Computed values

We ran HSE on monoclinic Mg2Zn9GeF24 in C2/m, no. 12 and found that its volume is 11.9 Å³ per atom.
We ran r2SCANh on triclinic Sr16PbBi7PtSc7O48 in P-1, no. 2 and found that its volume is 13.7 Å³ per atom.
When monoclinic PtSnGe in P2_1/c, no. 14 is calculated with r²SCAN, the volume is 20.8 Å³ per atom.
When hexagonal dibarium nitride in P6_3mc, no. 186 is calculated with r2SCAN+rVV10, the volume is 34.7 Å³ per atom. As measured, Ba2N (R-3m) has a volume of 35.03 Å³/atom (293 K, diffraction).
We ran r²SCAN on hexagonal K5LiCa3Ge6As12 in P-62m, no. 189 and found that its volume is 27.5 Å³ per atom.
When Ba2NiIrO6 in P3m1 is calculated with r2SCAN+U, the volume is 13.4 Å³ per atom.
We ran r²SCAN on LiNi7Mo8O32 in C2 and found that its volume is 10.4 Å³ per atom.
When cubic Cu3S2 in Ia-3, no. 206 is calculated with r²SCAN, the volume is 15.6 Å³ per atom.
When triclinic Ag15Cd8Ge8BSe32 in P1, no. 1 is calculated with HSEsol, the volume is 25.1 Å³ per atom.
We ran r²SCAN on tetragonal RhPb2 in I4/mcm, no. 140 and found that its volume is 22.2 Å³ per atom. When RhPb2 (I4/mcm) is measured, the volume is 21.64 Å³/atom (diffraction).
When triclinic GdYBiSc3O6(O2)3 in P1, no. 1 is calculated with r²SCAN, the volume is 12.1 Å³ per atom.
We ran r²SCAN on orthorhombic K4WTcSb2F24 in Pmmm, no. 47 and found that its volume is 16.8 Å³ per atom.
When monoclinic Ag2Cd2P3S9 in C2, no. 5 is calculated with HSE, the volume is 24.3 Å³ per atom.
We ran r²SCAN on LaCoN in P42/mmc and found that its volume is 16.6 Å³ per atom.
When BaIn2Te4 in I-4 is calculated with r2SCAN+rVV10, the volume is 38.4 Å³ per atom.
We ran HSE on monoclinic Cu2SiSe2S in Cc, no. 9 and found that its volume is 19.8 Å³ per atom.